First-principles data

DFT (r2SCAN) run on NaLiNb2Se4 [P-3m1] finished: a = 3.543 angstrom, c lattice constant = 14.17 angstrom, crystal density = 5.731 g/cm^3, average nearest-neighbor distance = 2.668 angstrom, shortest interatomic contact = 2.626 angstrom
DFT (r2SCAN) run on TaMn2Ga [Fm-3m], Ti at the Ta position, 1 of 8 replaced (remark: doubtful) finished: a = 6.144 angstrom, avg. dopant–NN distance (8 neighbors) = 2.661 angstrom, relative change in volume per atom = -0.314 %
hybrid DFT (HSE06) run on Cd2OS [I-42d] finished: a = 5.508 angstrom, c lattice constant = 10.82 angstrom, crystal density = 5.524 g/cm^3, average nearest-neighbor distance = 2.301 angstrom, shortest interatomic contact = 2.221 angstrom
DFT (r2SCAN) run on MgZn2S3 [Pmn21], P substituting for S (next to 1 Mg and 3 Zn), 1 in 12 finished: a = 3.850 angstrom, b-axis lattice constant = 11.63 angstrom, c lattice constant = 5.540 angstrom, avg. dopant–NN distance (4 neighbors) = 2.376 angstrom, relative change in volume per atom = 0.507 %
DFT (r2SCAN) run on Fe3Te8 [R-3], Ni at the Fe position, 1 of 9 replaced finished: a = 9.217 angstrom, c lattice constant = 11.02 angstrom, avg. dopant–NN distance (6 neighbors) = 2.663 angstrom, relative change in volume per atom = -0.063 %
DFT (r2SCAN) run on GaAlNP [P-4m2], Sn at the Al position, 1 of 8 replaced finished: a = 3.534 angstrom, c lattice constant = 9.888 angstrom, avg. dopant–NN distance (2 neighbors) = 2.190 angstrom, relative change in volume per atom = 2.040 %
DFT (r2SCAN) run on InAl8 [I4/mmm] finished: a = 8.746 angstrom, c lattice constant = 4.006 angstrom, crystal density = 3.584 g/cm^3, average nearest-neighbor distance = 2.799 angstrom, shortest interatomic contact = 2.754 angstrom
r2SCAN+D3(BJ) run on ordered PtS0.8SeTe0.2 [P3m1] finished: a = 3.684 angstrom, c lattice constant = 25.97 angstrom
DFT (r2SCAN) run on VRuCoSi3 [R3m] finished: a = 3.826 angstrom, c lattice constant = 19.83 angstrom
DFT (r2SCAN) run on beta-MoGe2 [I4/mmm], Cd substituting for Ge, 25% Cd finished: a = 3.322 angstrom, c lattice constant = 8.816 angstrom, avg. dopant–NN distance (10 neighbors) = 2.833 angstrom, relative change in volume per atom = 7.788 %
DFT (r2SCAN) run on ordered Ga0.6Al0.4As0.6Sb0.4 [Cm], Se at the As position (next to 1 Al and 3 Ga), 1 of 9 replaced finished: a = 13.70 angstrom, b-axis lattice constant = 4.206 angstrom, c lattice constant = 10.13 angstrom, avg. dopant–NN distance (4 neighbors) = 2.591 angstrom, relative change in volume per atom = 0.919 %
DFT (r2SCAN) run on Ca4MgAg [P4/mmm] finished: a = 3.791 angstrom, c lattice constant = 13.76 angstrom
DFT (r2SCAN) run on BaTiPN [P4/nmm] finished: a = 4.238 angstrom, c lattice constant = 9.041 angstrom, crystal density = 4.709 g/cm^3, average nearest-neighbor distance = 2.417 angstrom, mean nearest-neighbour (NN) separation for nitrogen = 2.176 angstrom, mean nearest-neighbour (NN) separation for phosphorus = 2.318 angstrom
DFT (r2SCAN) run on Ba2IrCuO6 [Fm-3m], Ag at the Cu position, 1 of 4 replaced finished: a = 8.133 angstrom, avg. dopant–NN distance (6 neighbors) = 2.166 angstrom, relative change in volume per atom = 2.499 %
DFT (r2SCAN) run on MgIr4 [I4/m] finished: a = 6.107 angstrom, c lattice constant = 3.864 angstrom, crystal density = 18.28 g/cm^3, average nearest-neighbor distance = 2.666 angstrom, shortest interatomic contact = 2.657 angstrom
DFT (r2SCAN) run on AgCu6Ge [Amm2] finished: a = 4.264 angstrom, b-axis lattice constant = 5.239 angstrom, c lattice constant = 9.068 angstrom, crystal density = 9.210 g/cm^3, average nearest-neighbor distance = 2.574 angstrom, mean interatomic distance between silver and its 12 nearest neighbouring atoms = 2.632 angstrom
DFT (r2SCAN) run on CaRh2Si2 [I4/mmm] finished: a = 4.073 angstrom, c lattice constant = 10.01 angstrom [expt.: a = 4.07 Å (powder X-ray diffraction)]
DFT (r2SCAN) run on Hf2FeIr [P4/mmm], Cr at the Fe position, 1 of 8 replaced finished: a = 4.539 angstrom, c lattice constant = 3.240 angstrom, avg. dopant–NN distance (8 neighbors) = 2.785 angstrom, relative change in volume per atom = -0.023 %
hybrid DFT (HSE06) run on Mg2SiO4 (dimagnesium silicate) [Cmc21], Nb at the Si position, 1 of 6 replaced finished: a = 2.817 angstrom, b-axis lattice constant = 9.471 angstrom, c lattice constant = 9.455 angstrom, avg. dopant–NN distance (6 neighbors) = 2.029 angstrom, relative change in volume per atom = 4.215 %
DFT (r2SCAN) run on BaGe7P12 [R-3], Sb at the Ge position (6-fold site), 1 of 14 replaced finished: a = 12.82 angstrom, c lattice constant = 9.322 angstrom, avg. dopant–NN distance (6 neighbors) = 2.746 angstrom, relative change in volume per atom = 1.340 %
DFT (r2SCAN) run on Ag6Al [C2/m], Pt at the Ag position (next to 11 Ag and 1 Al), 1 of 24 replaced finished: a = 9.089 angstrom, b-axis lattice constant = 4.119 angstrom, c lattice constant = 6.369 angstrom, avg. dopant–NN distance (12 neighbors) = 2.875 angstrom, relative change in volume per atom = -0.488 %
DFT (r2SCAN) run on Hf2Zr5TaN8 [P1] finished: a = 6.295 angstrom, b-axis lattice constant = 6.308 angstrom, c lattice constant = 9.971 angstrom
DFT (r2SCAN) run on PtPd6Au2 [C2/m] finished: a = 8.853 angstrom, b-axis lattice constant = 3.954 angstrom, c lattice constant = 8.396 angstrom, crystal density = 14.61 g/cm^3, average nearest-neighbor distance = 2.759 angstrom, lattice parameter β (conventional cell) = 108.3 degrees
DFT (r2SCAN) run on HfTiN [P3m1] finished: a = 3.124 angstrom, c lattice constant = 4.966 angstrom
DFT (r2SCAN) run on YZr4Ru5 [P4/mmm] finished: a = 3.279 angstrom, c lattice constant = 16.54 angstrom
DFT (r2SCAN) run on Pd2Si (dipalladium silicide) [P31m], Rh at the Pd position (4-fold site), 1 of 18 replaced finished: a = 6.433 angstrom, c lattice constant = 3.538 angstrom, avg. dopant–NN distance (4 neighbors) = 2.361 angstrom, relative change in volume per atom = -0.178 %
DFT (r2SCAN) run on ordered In0.8Al0.2As0.6Sb0.4 [P1] finished: a = 4.369 angstrom, b-axis lattice constant = 6.186 angstrom, c lattice constant = 11.64 angstrom
DFT (r2SCAN) run on Nb2GaC MAX phase [P63/mmc], Br substituting for C, 1 in 8 finished: a = 3.151 angstrom, c lattice constant = 13.94 angstrom, avg. dopant–NN distance (6 neighbors) = 2.518 angstrom, relative change in volume per atom = 3.685 %
DFT (r2SCAN) run on PdNi5 [P-62m], Al at the Ni position (next to 9 Ni and 3 Pd), 1 of 30 replaced finished: a = 4.362 angstrom, c lattice constant = 4.157 angstrom, avg. dopant–NN distance (12 neighbors) = 2.528 angstrom, relative change in volume per atom = 0.349 %
DFT (r2SCAN) run on GaAl2N3 [C2/m], P at the N position (site 1 of 4), 1 of 18 replaced finished: a = 12.86 angstrom, b-axis lattice constant = 2.948 angstrom, c lattice constant = 5.895 angstrom, avg. dopant–NN distance (6 neighbors) = 2.248 angstrom, relative change in volume per atom = 5.084 %
DFT-PBEsol run on CoCu8 [Immm] finished: a = 3.569 angstrom, b-axis lattice constant = 7.513 angstrom, c lattice constant = 7.517 angstrom, crystal density = 9.347 g/cm^3, average nearest-neighbor distance = 2.492 angstrom, mean interatomic distance between cobalt and its 12 nearest neighbouring atoms = 2.503 angstrom
DFT (r2SCAN) run on ZrTi3Au4 [P4mm] finished: a = 4.790 angstrom, c lattice constant = 6.150 angstrom